Q: What does SOGGA give for Zr6AlSnC2 (space group Fm-3m)?
A: The formation energy is -0.62 eV per atom.

Q: What does DFT (PBEsol) give for L12 FePd3 (space group Pm-3m)?
A: The formation energy is -0.08 eV per atom.
When FePd3 (Pm-3m) is measured, the formation enthalpy is -63.99 kJ/mol (high-temperature direct synthesis calorimetry).